Computed values

compound	symmetry	system	method	remark	result	expt.
tetragonal NiRu2Zn	P4/mmm, #123	-	r²SCAN	-	density of states N(E) averaged over approximately EF ± 0.2 eV 1.227 states/eV per atom; average vF 3.223 10⁵ m/s	-
RbMnCrF6	Imma	-	PBE+U	-	ΔHf -3.1 eV/atom	-
monoclinic SnGe3SeTe3	Cm, #8	(001) biaxial strain, ε = -1%	GGA-PBE	-	cell length a 14.06 angstrom; lattice parameter b 4.189 angstrom; lattice constant c 7.715 angstrom; ρ 5.968 g/cc; ⟨dNN⟩ 2.807 angstrom; smallest first-neighbour distance of tellurium 2.826 angstrom	-
CdMnTe2	R3m	-	HSE	not the ground state	computed bandgap energy 1.5 eV	CdMnTe2 (alloy, F-43m): band gap 2.2 eV (293 K, optical absorption edge)
rock-salt ZrC	Fm-3m	at 10 GPa	LDA	-	volume 12 Å³ per atom	ZrC (Fm-3m) at ambient pressure: volume 12.98 Å³/atom (298 K, diffraction)
rhombohedral TlVC2	R3m, #160	-	GGA-PBEsol	-	CBM effective mass 0.21 m_0	-
β-tridymite silicon dioxide	-	-2% uniaxial strain parallel to [1-100]	LDA	-	volume 17 Å³ per atom	unstrained SiO2 (P63/mmc): volume 15.23 Å³/atom (diffraction)
cubic Ba2NiSbO6	Fm-3m, #225	-	PBE+U	-	max. atomic spin moment ms 1.800 μB	-
orthorhombic GeTi3C3Sn	Pmmm, #47	-	rSCAN	-	ΔHf 0.1 eV/atom	-
rhombohedral NbSiC2	R3m, #160	-	GGA-PBEsol	-	ΔHf 0.1 eV/atom	-
Cs2Co3N2S	P6/mmm	-	revPBE	-	magnetization M 0.8 μB per atom	-
wurtzite cadmium selenide	-	(0001) biaxial strain, ε = +0.8%	GGA-PBEsol	without LO-TO splitting	highest optical phonon frequency at Γ 183 cm^-1	-
hexagonal zinc tin nitride	P-6m2, #187	-	rVV10	-	density of states N(E) averaged over approximately EF ± 0.2 eV 0.285 states/eV per atom; average vF 2.804 10⁵ m/s	-
rhombohedral Cd5SSe4	R3m, #160	+3% (001) biaxial strain, out-of-plane dimension fixed	Stillinger-Weber (force field)	-	strain energy 19.57 meV per atom; direction-averaged in-plane stress σip (positive for tension) 3.659 GPa	-
monoclinic CuInCl4	P2/m, #10	at 4 gigapascals	PBE+D3(BJ)	-	cell length a 5.355 angstrom; lattice parameter b 3.648 angstrom; lattice constant c 6.184 angstrom; ρ 4.401 g/cc; ⟨dNN⟩ 2.478 angstrom; smallest first-neighbour distance of copper 2.487 angstrom	-
ZrTiN2	Cmmm	-0.5% biaxial strain in the (010) plane	PET-MAD-S 1.6 (machine-learned potential)	-	volume 11 Å³ per atom	-
hexagonal MoSSe	P-6m2, #187	-0.8% uniaxial strain parallel to [1-100]	CHGNet 0.3.0+D3(BJ) (machine-learned potential)	without LO-TO splitting	highest optical phonon frequency at Γ 413 cm^-1	MoSSe (Janus 2H-type monolayer, P3m1): highest zone-centre phonon 441 cm⁻¹ (monolayer, 298 K, Raman)
tetragonal Gd3Hg4Ge	I4/mcm, #140	-	PBE+U	-	ΔHf -0.5 eV/atom	-
monoclinic TaWVP3	Cm, #8	-	r²SCAN	-	⟨dNN⟩ (V site, 6-fold coordination) 2.436 angstrom	-
trigonal Pb2CGe	P3m1, #156	-	LDA	-	wavenumber of the lowest-lying optical phonon at the Brillouin zone centre (negative if imaginary) 26.59 cm^-1	-
In4TeSeS2	Fmm2	-	GGA-PBE	doubtful: it includes the strain energy of another functional's geometry	ΔHf -0.5 eV/atom	-
tetragonal gallium orthophosphate	I-4, #82	-	PET-OMAD-S+D3(BJ) (machine-learned potential)	-	volume 14 Å³ per atom	GaPO4 (P3121): volume 12.74 Å³/atom (293 K, diffraction)
rhombohedral Co4GaGe3	R3, #146	-	GGA-PBEsol	-	cell length a 6.425 angstrom; lattice constant c 7.980 angstrom; ρ 9.138 g/cc; ⟨dNN⟩ 2.350 angstrom	-
trigonal In2Ga2Se3Te	P3m1, #156	-	GGA-PBE	doubtful: it includes the strain energy of another functional's geometry	ΔHf -0.5 eV/atom	-